Computed values

crystal  space group  functional  remark  result  experiment
monoclinic ZnTiO3 (zinc metatitanate)  C2/m  DFT-PBEsol  without LO-TO splitting  highest phonon wavenumber at q = 0 (without LO–TO splitting) 810 cm⁻¹  -
tetragonal Ti2PtCu  P4mm  DFT (LDA)  -  N(E) within ~0.2 eV of EF 0.626 states/eV per atom; mean carrier speed at the Fermi energy 3.511 10⁵ m/s  -
rock-salt lithium bromide  Fm-3m  SCAN  -  theoretical band gap 6.00 eV  band gap = 7.6 eV
orthorhombic Ru3Mo2NiCu2  C222  DFT-PBEsol  -  N(E) within ~0.2 eV of EF 0.981 states/eV per atom  -